{"formula": "MoPt2-type CrNi2", "sg": "Immm", "xc": "SevenNet-l3i5 (machine-learned potential)", "atomic volume [Å³ per atom]": 11.0}
{"formula": "trigonal Au2Ca2PSb", "sg": "P3m1, no. 156", "case": "at 4 GPa", "xc": "SevenNet-l3i5 (machine-learned potential)", "remark": "without LO-TO splitting", "highest Γ-point phonon frequency [cm-1]": 202}
{"formula": "trigonal RhMgKCl6", "sg": "P312, no. 149", "xc": "BEEF-vdW", "bulk modulus [GPa]": 21}
{"formula": "trigonal Ga2Au3", "sg": "P-3m1, no. 164", "xc": "GGA-PBEsol", "remark": "doubtful", "atomic volume [Å³ per atom]": 18.4}
{"formula": "rhombohedral PbBi2CdO6", "sg": "R3, no. 146", "xc": "SCAN+rVV10", "atomic volume [Å³ per atom]": 15.0}
{"formula": "dhcp palladium", "expt.": "Pd (cubic, Fm-3m): density 11.97 g/cm³ (273.15 K)", "xc": "r²SCAN", "crystal density [g/cm^3]": 11.82, "mean NN distance [angstrom]": 2.757, "a-axis length [angstrom]": 2.757, "lattice parameter c [angstrom]": 9.088, "mean distance between the palladium site and the 12 closest atoms [angstrom]": 2.765}
{"formula": "Hf3TaC4", "sg": "I4/mmm", "xc": "HSE", "remark": "doubtful: it includes the strain energy of another functional's geometry", "ΔEf [eV per atom]": -1.01}
{"formula": "cubic nickel disilicide (NiSi2)", "sg": "Fm-3m, no. 225", "case": "+2.25% biaxial strain in the (110) plane", "xc": "r²SCAN", "remark": "without LO-TO splitting", "highest Γ-point phonon frequency [cm-1]": 336}
{"formula": "cubic Na3TeF", "sg": "Pm-3m, no. 221", "case": "at 6 GPa", "xc": "HSE", "computed band-gap energy [eV]": 3.94}
{"formula": "monoclinic CdCu2SiO4", "sg": "C2/m, no. 12", "xc": "SevenNet-l3i5 (machine-learned potential)", "atomic volume [Å³ per atom]": 12.1}
{"formula": "NbRuPt2", "sg": "P4/mmm", "xc": "r²SCAN", "atomic volume [Å³ per atom]": 15.1}
{"formula": "hcp Co", "sg": "P63/mmc", "case": "+1% uniaxial strain along [1-100]", "expt.": "unstrained Co (P63/mmc): ordered moment 1.71 μB (powder, for Co)", "xc": "PBEsol+SOC", "electronic DOS in a window of about ±0.2 eV centered on the Fermi energy [states/eV per atom]": 0.862, "largest local spin magnetic moment μ_spin [Bohr magnetons]": 1.587, "maximum absolute local orbital moment [Bohr magnetons]": 0.072}
{"formula": "monoclinic Ni2Pt2Mn", "sg": "C2/m, no. 12", "xc": "HSE", "electronic DOS in a window of about ±0.4 eV centered on the Fermi energy [states/eV per atom]": 0.430, "DOS spin polarization near EF [%]": -24.41, "largest local spin magnetic moment μ_spin [Bohr magnetons]": 4.173}
{"formula": "tetragonal InCu2Ca", "sg": "P4/mmm, no. 123", "xc": "LDA", "ΔEf [eV per atom]": -0.02}
{"formula": "Ca2ScTaO6", "sg": "I4/m", "xc": "r²SCAN", "remark": "without LO-TO splitting", "highest Γ-point phonon frequency [cm-1]": 858}
{"formula": "monoclinic Rh2Mg2Ge", "sg": "C2/m, no. 12", "xc": "HSE12s", "atomic volume [Å³ per atom]": 16.6}
{"formula": "ScAgTe2", "sg": "P-3m1", "xc": "GW (G0W0@r2SCAN)", "computed Eg^dir [eV]": 1.825}
{"formula": "triclinic AlGaCu2S3Se", "sg": "P1, no. 1", "xc": "PET-MAD-S 1.6 (machine-learned potential)", "ΔEf [eV per atom]": -0.81}
{"formula": "1T-silicon ditelluride", "case": "-1% uniaxial strain along [11-20]", "xc": "HSE06+D3(BJ)", "remark": "without LO-TO splitting", "highest Γ-point phonon frequency [cm-1]": 363}
{"formula": "wolframite-type nickel(II) molybdate", "expt.": "band gap 1.7 eV (polycrystal, 295 K, optical reflectance edge)", "xc": "PBEsol+DMFT", "remark": "not the ground state", "computed band-gap energy [eV]": 2.60}
{"formula": "orthorhombic SnGaAg", "sg": "Fmmm, no. 69", "case": "on the lattice of CuGaSn", "xc": "HSE", "computed band-gap energy [eV]": 0.00}
{"formula": "tetragonal AuAgRh2Hf8", "sg": "I4/mmm, no. 139", "xc": "r²SCAN", "ΔEf [eV per atom]": -0.47}
{"formula": "monoclinic SbGa3NAs3", "sg": "Pm, no. 6", "xc": "MACE-MPA-0 (machine-learned potential)", "remark": "doubtful: it relaxed to a cell whose proportions differ from the given one's by over 8%", "isotropic shear modulus μ (Hill approximation) [GPa]": 16.15, "Hill-averaged Young's modulus [GPa]": 43.80, "Hill-averaged Poisson ratio": 0.356, "longitudinal wave velocity of the polycrystalline aggregate [km/s]": 3.670, "isotropic aggregate VS [km/s]": 1.736, "elastic Debye temperature θD [K]": 207.3}
{"formula": "orthorhombic ZrBa6Se5O3", "sg": "Fmm2, no. 42", "xc": "r2SCAN+D3(BJ)-ATM", "average electron effective mass [m0]": 0.50}